sodium hexafluoroantimonate(V) (Fm3̄m) by TPSS (remark: doubtful) => hole effective mass mh* harmonically averaged over directions 5.535 m_e
NiAs-type SnCu (P63/mmc) by rev-vdW-DF2 => computed band-gap energy 0.00 eV
stumpflite (PtSb) by PET-MAD-S 1.6 (machine-learned potential) => volume per atom 20.9 A^3/atom; vs measured: volume 20.20 Å³/atom (diffraction)
zinc-blende gallium(III) arsenide (F4̄3m) by GGA-PBEsol => VRH Poisson's ratio 0.242, polycrystalline longitudinal sound velocity 4.889 km/s, isotropic aggregate VS 2.853 km/s, Debye characteristic temperature from elastic data 332.6 K; vs measured: Poisson's ratio 0.24, longitudinal speed of sound 5.24 km/s, transverse speed of sound 3.35 km/s (300 K), Debye temperature 345 K
antifluorite lithia, external pressure of 5 GPa by GGA-PBEsol (remark: without LO-TO splitting) => highest phonon wavenumber at q = 0 (without LO–TO splitting) 569 cm⁻¹; vs measured: Li2O (antifluorite, Fm-3m) at ambient pressure: highest zone-centre phonon 520 cm⁻¹ (powder, Raman spectroscopy)
Pb (Fm-3m) by GGA-PBEsol => DOS within ~0.2 eV of EF 0.493 states/eV per atom, mean magnitude of the group velocity on the Fermi surface 14.25 10⁵ m/s, Hill shear modulus 12.37 GPa, modulus of elasticity (Hill average) 34.12 GPa, elastic modulus C11 55.34 GPa, elastic modulus C12 43.12 GPa; vs measured: shear modulus 5.4 GPa (approximate), Young's modulus 15.7 GPa (polycrystal, rolled), C11 48.5 GPa (single crystal), C12 39.2 GPa (fcc, 298 K)
WC-type NbN (P-6m2), at 4.5 GPa by GGA-PBE => volume per atom 10.8 A^3/atom; vs measured: NbN (P-6m2) at ambient pressure: volume 10.44 Å³/atom (diffraction)
Zn₂STe (R3m), +1.5% biaxial strain parallel to (0001) by GGA-PBE => computed Eg^dir 0.442 eV
lanthanum scandium oxide (P6̄m2) by vdW-DF-C09 => computed Eg^dir 1.705 eV; vs measured: LaScO3 (Pnma): band gap 6.0 eV (onset of optical conductivity)
dibarium nitride (R3̄m), external pressure of 1 GPa by r²SCAN => volume per atom 34.0 A^3/atom; vs measured: Ba2N (R-3m) at ambient pressure: volume 35.03 Å³/atom (293 K, diffraction)
rock-salt lead(II) telluride by DFT-LDA => K0 49 GPa; vs measured: bulk modulus 39.8 GPa
B2 IrAl (Pm3̄m) by GGA-PBEsol => density ρ 13.60 g cm⁻³, mean nearest-neighbour distance 2.590 angstrom, unit-cell edge length a 2.991 angstrom, ⟨dNN⟩ (Ir site, 8-fold coordination) 2.590 angstrom; vs measured: density 13.709 g/cm³ (X-ray), a = 2.987 Å (B2, Ir-rich, nominal 49 at.% Al, powder metallurgy alloy, XRD)